Simulation summary

| crystal | space group | case | theory | remark | result | measured |
|---|---|---|---|---|---|---|
| NaSbTe2 | Amm2 | P1 order with 50% unlike pairs | LAK | doubtful: it includes the strain energy of another functional's geometry | energy of formation -0.43 eV per atom | - |
| Cr-Fe-Pd compound CrFe₅Pd₂ | I4/mmm, No. 139 | - | GGA-PBEsol | doubtful | elastic constant C44 136.7 GPa; Poisson's ratio (Hill average) 0.253; longitudinal speed of sound in a polycrystal 5.707 km/s; transverse speed of sound in a polycrystal 3.281 km/s; elastic Debye temperature 476.3 K | - |
| RhSn2 | Cmce | -1% biaxial strain in the (010) plane | GGA-PBEsol | - | computed band gap 0.00 eV | unstrained RhSn2 (C16, I4/mcm): band gap = 0 eV (a metal, no gap) |
| gallium phosphide GaP | Pa3̄, No. 205 | fixed GaAs cell | PET-OMAD-S (machine-learned potential) | - | bulk modulus 41 GPa | unstrained GaP (F-43m): bulk modulus = 89.8 GPa (adiabatic, ultrasonic) |
| C18Br2F10N2S2 | P21/c | - | rev-vdW-DF2 | - | computed band gap 2.31 eV | - |
| W-Al compound WAl₈ | I4/mmm, No. 139 | +2% isotropic strain within the (001) plane | r²SCAN | - | computed band gap 0.00 eV | - |
| lithium gold antimonide Li₂AuSb | F4̄3m, No. 216 | under uniaxial strain of +1.5% in the [110] direction | LAK | - | density of states within about 0.2 eV of the Fermi level 0.063 states/eV per atom; energy relative to the unstrained cell 0.394 meV/atom; uniaxial stress, positive in tension 0.484 GPa | - |
| SrAsP₂ | P1̄, No. 2 | - | GW (G₀W₀@r²SCAN) | - | computed band gap 1.21 eV | - |
| Mg₂GeO₄ | C2/m, No. 12 | - | r²SCAN | - | volume 9.8 Å³ per atom | Mg2GeO4 (Fd-3m): volume = 10.01 Å³/atom (diffraction) |
| lanthanum cobalt platinum silicide LaCoPtSi₂ | P4/nmm, No. 129 | - | SevenNet-l3i5 (machine-learned potential) | - | bulk modulus 133 GPa | - |
| CrOF₂ | P4/mmm, No. 123 | - | MS0 | not the ground state | density of states within about 0.2 eV of the Fermi level 0.148 states/eV per atom; spin polarisation near the Fermi level 100 %; largest spin moment on one atom 2.183 μB | - |
| AlScCs₂C₄O₁₂ | P1̄, No. 2 | - | rMS-RPBEl | - | computed smallest direct gap 4.418 eV | - |
| magnesium tungsten nitride Mg₃WN₄ | C2/m, No. 12 | - | HSE | - | lattice constant a 8.917 Å; lattice constant b 7.122 Å; lattice constant c 6.076 Å; density 5.384 g/cm³; mean distance to the nearest neighbour 1.955 Å; β of the conventional cell 89.96 ° | - |
| Pd2TeSeS2 | P1 | +0.5% biaxial strain in the (001) plane | r²SCAN | - | computed smallest direct gap 0.715 eV | - |
| potassium platinum iodide K₂PtI₆ | P4/mnc, No. 128 | - | GGA-PBEsol | - | lattice constant a 7.417 Å; lattice constant c 11.88 Å; density 5.258 g/cm³; mean distance to the nearest neighbour 2.887 Å | a = 7.717, c = 11.454 Å (diffraction); K2PtI6 (cubic, Fm-3m): density = 5.18 g/cm³ (printed as specific gravity) |
| silver gold oxide Ag₃AuO₆ | P1, No. 1 | - | r²SCAN | - | computed smallest direct gap 0.857 eV | - |
| InHfTi2N4 | P2/m | +4.5% shear strain between [001] and [010] | r²SCAN | - | density of states within about 0.2 eV of the Fermi level 0.469 states/eV per atom; energy relative to the unstrained cell 10.21 meV/atom; shear stress 6.618 GPa | - |
| CrRbS₂O₈ | P3̄, No. 147 | - | HSE | - | largest spin moment on one atom 2.855 μB | - |
| potassium indium iodide KInI₃ | R3̄, No. 148 | - | N12 | - | elastic constant C13 8.45 GPa; elastic constant C33 14.31 GPa; elastic constant C44 5.39 GPa; Poisson's ratio (Hill average) 0.329; longitudinal speed of sound in a polycrystal 2.055 km/s; transverse speed of sound in a polycrystal 1.037 km/s | - |
| zirconium tantalum germanide Zr₅TaGe₄ | P4/m, No. 83 | +2% isotropic strain within the (001) plane | r²SCAN | - | strain normal to the (001) plane -1.910 % | - |
| tantalum cobalt selenide TaCoSe₅ | Cmcm, No. 63 | fixed TaCoTe₅ cell | optB88-vdW | - | spin polarisation near the Fermi level -52.60 %; largest spin moment on one atom 1.255 μB | - |
| tetragonal RhTi | - | shear strain of +1.5% between the [100] and [001] directions | LDA | - | computed band gap 0.00 eV | unstrained RhTi (phase not stated): band gap = 0 eV (a metal, no gap) |
| Sr-Mg-La compound Sr₄Mg₅La | P4/mmm, No. 123 | - | GGA-PBEsol | - | lowest optical phonon at the zone centre (negative if imaginary) 42.05 cm⁻¹ | - |
| Co2Cu4AgMg | Pmm2 | - | r²SCAN | - | net moment 0.41 μB per atom | - |